Calculated properties

C15Bi2O15W3 (P-1), at 1.5 GPa
functional: rVV10
average volume per atom: 15.6 Å³/atom
experiment: C15Bi2O15W3 (P-1) at ambient pressure: volume 17.61 Å³/atom (diffraction)

Tl4HgP4Te (R3m, rhombohedral)
functional: r²SCAN
average volume per atom: 29.1 Å³/atom

Sn2InAu9 (P4/mmm, tetragonal)
functional: GGA-PBEsol
average volume per atom: 18.4 Å³/atom

tetragonal SrTiO3 (I4/mcm), +0.75% biaxial strain in the (110) plane
functional: rigid-ion Morse (force field)
remark: doubtful
average volume per atom: 12.2 Å³/atom
experiment: unstrained SrTiO3 (I4/mcm): volume 11.84 Å³/atom (diffraction)

AuPd (Fd-3m, cubic)
functional: r²SCAN
average volume per atom: 16.2 Å³/atom

InBi3Te6 (R3m, rhombohedral)
functional: rev-vdW-DF2
average volume per atom: 33.8 Å³/atom

hcp Ru (P63/mmc), +0.75% uniaxial strain along [11-20]
functional: SevenNet-0 (machine-learned potential)
average volume per atom: 14.0 Å³/atom
experiment: unstrained Ru (P63/mmc): volume 13.55 Å³/atom (diffraction)

SnGe2SeTe2 (P-3m1, trigonal), +2% isotropic strain within the (11-20) plane
functional: r²SCAN
average volume per atom: 27.6 Å³/atom

Ru6Nb2Ta3Hf (P4mm, tetragonal)
functional: BEEF-vdW
average volume per atom: 16.3 Å³/atom

Pt3Ta (Fm-3m, cubic)
functional: EAM (force field)
average volume per atom: 16.8 Å³/atom
experiment: Pt3Ta (Pmmn): volume 15.39 Å³/atom (diffraction)

InPd2Ta (P4/mmm, tetragonal)
functional: r²SCAN+SOC
average volume per atom: 17.3 Å³/atom

Fe4MoTa (P-3m1, trigonal)
functional: EAM (force field)
average volume per atom: 13.1 Å³/atom